DFT results

Q: What does PET-OMat-S (machine-learned potential) give for tetragonal indium aluminum antimonide (In<sub>2</sub>AlSb<sub>3</sub>) (#119) ((001)-plane biaxial strain: -0.5%) (remark: without LO-TO splitting)?
A: The highest zone-center phonon is 296 cm-1.

Task: estimate the PET-OMat-S (machine-learned potential) result for cubic intermetallic W<sub>2</sub>Cu (#225).
Answer: lowest optical phonon at the zone centre (negative if imaginary) 113.9 cm⁻¹

Q: What does PBE give for tetragonal Li<sub>5</sub>VP<sub>2</sub>O<sub>9</sub> (#140)?
A: The largest spin moment on one atom is 1.840 μB.

Q: What does MS2 give for hexagonal BaVSe<sub>3</sub> (AFM, alternating (0001) planes)?
A: The density of states within about 0.2 eV of the Fermi level is 1.054 states/eV per atom and the largest spin moment on one atom is 1.142 μB.

Task: estimate the MACE-MPA-0 (machine-learned potential) result for orthorhombic In<sub>3</sub>PSb<sub>2</sub> (#42) (remark: doubtful: the cell's symmetry or starting geometry may have kept it from a lower structure).
Answer: volume 26.2 Å³/atom

Q: What does PW91 give for hexagonal intermetallic Co<sub>2</sub>Pd (#187)?
A: The density of states within about 0.2 eV of the Fermi level is 0.964 states/eV per atom, the spin polarisation near the Fermi level is -69.75 % and the largest spin moment on one atom is 1.930 μB.

Q: What does PBEsol give for Si2CGe (Pmn21) (+1.5% biaxial strain in the (001) plane, other dimensions held)?
A: The mean distance to the nearest neighbour is 2.044 Å, the shortest distance from C to its first shell of neighbours is 1.938 Å and the longest distance from C to its first shell of neighbours is 1.999 Å.

Task: estimate the PBEsol result for monoclinic SiGe<sub>5</sub>N<sub>8</sub> (#6) ((001)-plane biaxial strain: +1.2%).
Answer: mean in-plane stress, positive in tension 4.169 GPa

Q: What does r²SCAN give for CaCu5-type LaCu5 (P6/mmm)?
A: The formation energy is -0.14 eV/atom.
Experiment gives it a formation enthalpy of -75.7 kJ/mol (298 K).

Task: estimate the PBEsol result for trigonal indium aluminum nitride (InAlN<sub>2</sub>) (#156).
Answer: lattice constant a 3.315 Å, lattice constant c 10.85 Å, density 5.463 g/cm³, mean distance to the nearest neighbour 1.972 Å, shortest distance from Al to its first shell of neighbours 1.872 Å and longest distance from Al to its first shell of neighbours 1.988 Å

Task: estimate the MACE-MPA-0 (machine-learned potential) result for IrAl2 (P4/mmm) (remark: without LO-TO splitting).
Answer: highest zone-center phonon 362 cm-1

Task: estimate the PBE result for ZnTe (F-43m) (-1% biaxial strain in the (111) plane) (remark: without LO-TO splitting).
Answer: highest zone-center phonon 173 cm-1
When unstrained ZnTe (zinc blende, F-43m) is measured, the highest zone-centre phonon is 177 cm⁻¹ (single crystal, 300 K, off-resonance Raman).

Q: What does GLLB-SC give for rhombohedral gallium aluminum antimonide (GaAlSb<sub>2</sub>) (#160) (remark: doubtful)?
A: The hole mass (harmonic mean over directions) is 0.109 m_e.

Q: What does r2SCAN+D3(BJ) give for orthorhombic BePbCTe (#24) (remark: doubtful: it includes the strain energy of another functional's geometry)?
A: The formation energy is 0.58 eV/atom.

Task: estimate the PW91 result for rhombohedral TaCoGe<sub>2</sub>Si<sub>2</sub> (#160).
Answer: volume 16.0 Å³/atom

Q: What does vdW-DF-C09 give for cubic perovskite thallium cadmium chloride?
A: The volume is 27.4 Å³/atom.
Measurements on TlCdCl3 (Pnma) find a volume of 26.44 Å³/atom (diffraction).

Task: estimate the PBEsol result for cubic tantalum vanadium carbide (Ta<sub>3</sub>VC<sub>4</sub>) (#221).
Answer: volume 10.6 Å³/atom

Q: What does r2SCAN+rVV10 give for tetragonal tin cadmium oxide (SnCdO<sub>2</sub>) (#99) (using the SnGeO<sub>2</sub> cell parameters) (remark: doubtful)?
A: The calculated band gap is 0.22 eV.

Q: What does PBE give for monoclinic tin germanide (SnGe<sub>3</sub>) (#12)?
A: The volume is 27.2 Å³/atom.

Task: estimate the r²SCAN result for monoclinic lithium silver copper telluride (LiAgCuTe<sub>2</sub>) (#12) (remark: doubtful: it includes the strain energy of another functional's geometry).
Answer: formation energy -0.14 eV/atom

Task: estimate the LDA result for TaVCrC (P-3m1) (at 3 GPa).
Answer: lattice constant a 2.929 Å, lattice constant c 12.51 Å, density 10.57 g/cm³, mean distance to the nearest neighbour 2.184 Å, shortest distance from Ta to its first shell of neighbours 2.149 Å and longest distance from Ta to its first shell of neighbours 2.149 Å

Task: estimate the PBEsol+D3(BJ) result for purple plague (AuAl<sub>2</sub>).
Answer: density of states within about 0.2 eV of the Fermi level 0.299 states/eV per atom, mean Fermi velocity 11.00 10⁵ m/s, shear modulus (Hill average) 42.76 GPa, Young's modulus (Hill average) 115.1 GPa, elastic constant C11 164.9 GPa and elastic constant C12 104.5 GPa

Task: estimate the PBE result for monoclinic RbH<sub>2</sub>PO<sub>4</sub> (rubidium dihydrogen phosphate) (#11).
Answer: energy relative to the P21/c structure 6.89 meV/atom

Q: What does PBEsol give for CsCl-type RbBr (Pm-3m) (+2.25% uniaxial strain along [110])?
A: The lowest optical phonon at the zone centre (negative if imaginary) is 64.49 cm⁻¹.